Q: What does PBEsol give for Ba2LuPO6 (space group Fm-3m) (under biaxial strain of +0.8% in the (001) plane) (remark: without LO-TO splitting)?
A: The ω_max(Γ) is 741 cm^-1.

Q: What does LDA+U give for zinc silicate (space group I-42m) (+0.5% uniaxial strain parallel to [001])?
A: The volume per atom is 11 Å3/atom.
In the lab, unstrained Zn2SiO4 (R-3) shows a volume of 12.42 Å³/atom (diffraction).

Task: estimate the r2SCAN+rVV10 result for HfSn2S2Se4 (space group P3m1).
Answer: CBM effective mass 0.46 mₑ

Q: What does optB88-vdW give for wolframite-type nickel molybdate (space group P2/c) (under biaxial strain of +1% in the (010) plane) (remark: not the ground state)?
A: The largest atomic spin magnetic moment is 1.524 μ_B.
Experimentally, unstrained NiMoO4 (C2/m) has an ordered moment of 1.45 μB (for Ni, 1.5 K, neutron powder diffraction).

Task: estimate the rMS-RPBEl result for wurtzite GaN (space group P63mc) (+2.4% uniaxial strain along [11-20]).
Answer: strain energy 5.069 meV atom⁻¹ and applied uniaxial stress (σ > 0 for tension) 6.851 GPa

Task: estimate the r²SCAN result for HfAg2Au intermetallic (space group I4/mmm).
Answer: electronic DOS in a window of about ±0.2 eV centered on the Fermi energy 0.499 states/eV per atom, average band velocity magnitude at EF 4.890 10⁵ m/s, G_VRH 38.35 GPa, Hill Young's modulus EH 105.4 GPa, elastic constant C11 172.3 GPa and elastic constant C12 143.2 GPa

Task: estimate the HSE06 result for NbAg2Cu intermetallic (space group P4/mmm).
Answer: calculated energy band gap 0.0 eV

Task: estimate the HSE06 result for PdPb2 intermetallic (space group I4/mcm) (remark: without LO-TO splitting).
Answer: ω_max(Γ) 141 cm^-1

Q: What does HSE06 give for MgCd2Zn3Te6 (space group P3m1)?
A: The minimum optical phonon frequency ω_min at the Γ point (imaginary modes negative) is 21.67 cm^-1.

Task: estimate the AM05 result for Sn2PbSiO8 (space group C2/m).
Answer: volume per atom 11 Å3/atom

Task: estimate the r²SCAN result for Ga4AlP4Sb (space group Imm2).
Answer: minimum optical phonon frequency ω_min at the Γ point (imaginary modes negative) 68.81 cm^-1

Task: estimate the WC result for Ca2SSe (space group R-3m) (under biaxial strain of -1.5% in the (0001) plane).
Answer: calculated energy band gap 1.8 eV

Q: What does CAM-B3LYP give for the magnesium bismuth oxide MgBi2O6 (space group P4_2/mnm) (under biaxial strain of -0.5% in the (001) plane)?
A: The calculated minimum vertical band gap is 4.020 eV.
In the lab, unstrained MgBi2O6 (trirutile, P42/mnm) shows a band gap of 1.66 eV (powder, UV-Vis diffuse reflectance).

Task: estimate the PBEsol result for LiAgGeO3 (space group P212121).
Answer: CBM effective mass 0.51 mₑ

Task: estimate the r²SCAN result for Hg8S3SeTe4 (space group P3m1).
Answer: volume per atom 31 Å3/atom

Task: estimate the PBEsol result for BaCuZnGa (space group R3m).
Answer: bulk elastic modulus 50 GPa